As3ClS4 (#31) | DFT-r2SCAN | bulk modulus: 10 GPa
LaNO5Ta2 (#62) | DFT-r2SCAN | bulk modulus: 177 GPa
thallium aluminum sulfide (TlAlS2) (#15) | r2SCAN+rVV10 | bulk modulus: 40 GPa
Al3As4GaGe4O24 (#147) | r2SCAN+rVV10 | bulk modulus: 232 GPa
cobalt copper aluminum germanide (Co21Cu6Al25Ge2) (#47) | DFT-r2SCAN | bulk modulus: 169 GPa
half-Heusler LiMgSb (F-43m) | DFT-r2SCAN | bulk modulus: 40 GPa
C4Hf4NTa (#12) | DFT-r2SCAN | bulk modulus: 272 GPa
1T-titanium ditelluride | r2SCAN+D4 | bulk modulus: 28 GPa [measured: bulk modulus = 28.6 GPa (1T, CdI2-type trigonal, powder, high-pressure synchrotron XRD)]
CdPoO3 (R-3) | DFT-r2SCAN | bulk modulus: 81 GPa
O7STe2 (#31) | r2SCAN+D4 | bulk modulus: 36 GPa
Ba4Eu4Zn3PtO15 (P63mc) | DFT-r2SCAN | bulk modulus: 109 GPa
vanadium germanide (V5Ge3) (#193) | DFT-r2SCAN | bulk modulus: 124 GPa
Ru2SbTaTeZr (#115) | DFT-r2SCAN | bulk modulus: 168 GPa
barium hafnium telluride (BaHfTe2) (#194) | r2SCAN+rVV10 | bulk modulus: 58 GPa
Sn7Ge9O24 (R3) | DFT-r2SCAN | bulk modulus: 37 GPa
calcium mercury molybdenum oxide (CaHgMo2O8) (#82) | DFT-r2SCAN | bulk modulus: 92 GPa
scandium hafnium nitride (Sc4HfN5) (#71) | DFT-r2SCAN | bulk modulus: 226 GPa
NiRuPt4 intermetallic (#156) | DFT-r2SCAN | bulk modulus: 259 GPa
Li2InGaTe4 (I-4) | r2SCAN+rVV10 | bulk modulus: 30 GPa
yttrium gallium telluride (Y5GaTe4) (#15) | r2SCAN+rVV10 | bulk modulus: 63 GPa
As6Cs2Te (#2) | r2SCAN+rVV10 | bulk modulus: 12 GPa
Fe7Cu2 intermetallic (#69) | DFT-r2SCAN | bulk modulus: 170 GPa
CoAl2Te4 (P-3m1) | r2SCAN+rVV10 | bulk modulus: 32 GPa
nickel gallium germanide (Ni2Ga2Ge) (#164) | DFT-r2SCAN | bulk modulus: 133 GPa
SrYAgS3 (C2/m) | DFT-r2SCAN | bulk modulus: 64 GPa
Cd3O9PbSi2 (#14) | DFT-r2SCAN | bulk modulus: 127 GPa
InPO4 (I41/amd) | DFT-r2SCAN | bulk modulus: 162 GPa [measured: InPO4 (Cmcm): bulk modulus = 97 GPa (powder, synchrotron XRD in a diamond anvil cell)]
barium scandium oxide (Ba3Sc4O9) (#148) | DFT-r2SCAN | bulk modulus: 132 GPa
Ba2Ag2ZnO2Se2 (Cmce) | DFT-r2SCAN | bulk modulus: 56 GPa
alpha-LiAlO2 (R-3m) | DFT-PBEsol | bulk modulus: 148 GPa
C4LiNa3O8 (#2) | r2SCAN+rVV10 | bulk modulus: 46 GPa
weberite strontium pyroantimonate | DFT-r2SCAN | bulk modulus: 149 GPa